tetragonal Mg2SeTe3Zn2 [P-4m2], fixed Cd2Zn2SeTe3 cell
functional: DFT-LDA
lowest optical phonon at the zone centre (negative if imaginary): 39.18 cm⁻¹

cubic BAs [F-43m], +5.4% shear strain between [110] and [001]
functional: r2SCAN meta-GGA
lowest optical phonon at the zone centre (negative if imaginary): 670.5 cm⁻¹
mean lattice thermal conductivity at 300 K: 1266 W/(m K)
mean lattice thermal conductivity at 300 K with a single isotope of each element: 1482 W/(m K)
measured: unstrained BAs (zincblende, F-43m): thermal conductivity 1260 W/(m K) (single crystal, 298 K, isotopically pure 10B, highest of many spots, time-domain thermoreflectance)

orthorhombic CuTa2 [Fmmm]
functional: HSE06 hybrid DFT
transverse speed of sound in a polycrystal: 1.983 km/s
elastic Debye temperature: 262.8 K

LiTiRhPb [F-43m]
functional: DFT-LDA
remark: without LO-TO splitting
highest zone-center phonon: 390 cm⁻¹

monoclinic Mg2S2Se3TeZn4 [C2]
functional: HSE06 hybrid DFT
theoretical band gap: 2.55 eV

orthorhombic CO2 (carbon dioxide) [Pnma], pressurized to 1 GPa
functional: HSE06+D3
theoretical smallest direct gap: 8.544 eV

orthorhombic NiPtRu4 [Cmmm]
functional: DFT (PBEsol)
density: 13.76 g/cm³
mean distance to the nearest neighbour: 2.598 Å
lattice constant a: 3.743 Å
lattice constant b: 11.34 Å
lattice constant c: 3.741 Å
mean distance from the Ru site to its 12 nearest neighbours: 2.642 Å

wurtzite GaN [P63mc]
functional: PBEsol on HSE06 bands+SOC
hole mobility at 300 K (in the basal plane): 66.86 cm²/(V s)
hole mobility at 300 K (along c): 52.98 cm²/(V s)
hole mobility at 300 K (along the stress): 66.86 cm²/(V s)
hole mobility at 300 K (across the stress, on average): 59.92 cm²/(V s)
measured: hole mobility 10 cm²/(V s) (298 K, low field), hole mobility 30 cm²/(V s) (wurtzite, highest value), hole mobility 10 cm²/(V s)

Zr2NiAl [Pmm2]
functional: HISS
remark: without LO-TO splitting
highest zone-center phonon: 358 cm⁻¹

MgV2S6 [C2/m], +1.5% biaxial strain in the (001) plane
functional: r2SCAN meta-GGA
remark: without LO-TO splitting
highest zone-center phonon: 539 cm⁻¹

tetragonal AlKO4Sn [I-4]
functional: r²SCAN+D3(BJ)-ATM
lowest optical phonon at the zone centre (negative if imaginary): 103.5 cm⁻¹
mean electronic relative permittivity: 2.629
long-wavelength refractive index (mean over directions): 1.621
birefringence (extraordinary less ordinary index): -0.015

tetragonal AlCHf2In [P4/mmm]
functional: PET-OMAD-S (machine-learned potential)
shear modulus (Hill average): 69.36 GPa
Young's modulus (Hill average): 178.5 GPa
elastic constant C11: 291.8 GPa
elastic constant C12: 65.01 GPa
elastic constant C13: 84.40 GPa
elastic constant C33: 212.0 GPa

Ga3AlN3Sb [R3m]
functional: PET-OMat-S (machine-learned potential)
remark: without LO-TO splitting
highest zone-center phonon: 645 cm⁻¹

tetragonal CrO2S3Sb2 [I4/mmm]
functional: HSE06 hybrid DFT
theoretical band gap: 0.00 eV

tetragonal AsCuMn [P4/nmm], (001) in-plane biaxial strain of -3%, no out-of-plane cell relaxation
functional: HSE12
remark: not the ground state; doubtful: it relaxed to a cell whose proportions differ from the given one's by over 8%
magnetic moment: 1.62 μB per atom

cubic CoCrFeGe [F-43m]
functional: PET-OMat-S (machine-learned potential)
bulk modulus: 141 GPa

rhombohedral BiCd2O6Sb [R-3]
functional: r2SCAN meta-GGA
electron effective mass: 0.35 electron masses

CdZn4SeTe4 [R3m]
functional: r2SCAN meta-GGA
remark: without LO-TO splitting
highest zone-center phonon: 220 cm⁻¹

hexagonal AgAuK2Te2 [P-6m2]
functional: HSE06 hybrid DFT
elastic constant C44: 9.98 GPa
Poisson's ratio (Hill average): 0.264
longitudinal speed of sound in a polycrystal: 2.944 km/s
transverse speed of sound in a polycrystal: 1.666 km/s
elastic Debye temperature: 173.3 K

tetragonal As4CdGeIn2 [I-42m]
functional: rSCAN
remark: doubtful: the gap is so narrow that the bands may be crossed or inverted
theoretical band gap: 0.05 eV

ZrTa3Al2C2 [P3m1]
functional: HSE06 hybrid DFT
theoretical band gap: 0.00 eV

GaCl2Br [C2/m], at 4.5 GPa
functional: rVV10
remark: without LO-TO splitting
highest zone-center phonon: 425 cm⁻¹

CaCd2GeSi [I4mm]
functional: OFR2
density of states within about 0.2 eV of the Fermi level: 0.390 states/eV per atom

MgCd2ZnSSe3 [Pm]
functional: HSE06 hybrid DFT
theoretical band gap: 1.90 eV

Cd2Ge2AsP2Sb [C2]
functional: r2SCAN meta-GGA
theoretical band gap: 0.45 eV

rhombohedral ordered Ge0.6Si0.4 [R-3m], under biaxial strain of +1.5% in the (0001) plane
functional: GFN1-xTB (tight binding)
volume: 23.8 Å³ per atom

cubic Li2PTl [Fm-3m]
functional: DFT (PBEsol)
formation energy: -0.34 eV per atom

tetragonal As2CuGa3Te2 [P-4m2]
functional: PET-MAD-S 1.6 (machine-learned potential)
shear modulus (Hill average): 31.81 GPa
Young's modulus (Hill average): 80.29 GPa
elastic constant C11: 103.8 GPa
elastic constant C12: 22.13 GPa
elastic constant C13: 42.08 GPa
elastic constant C33: 85.85 GPa

triclinic Ag2Cd2In2Se5Te [P1]
functional: PET-OMat-S (machine-learned potential)
formation energy: -0.45 eV per atom

tetragonal Cd2GaLiTe4 [I-42m]
functional: SevenNet-0 (machine-learned potential)
formation energy: -0.57 eV per atom

NiP [Cmcm]
functional: HSE06 hybrid DFT
volume: 12.0 Å³ per atom
measured: NiP (Pbca): volume 12.72 Å³/atom (diffraction)

tetragonal NiPt2W [I-4m2], fixed TaPt2Ni cell
functional: r2SCAN meta-GGA
theoretical band gap: 0.00 eV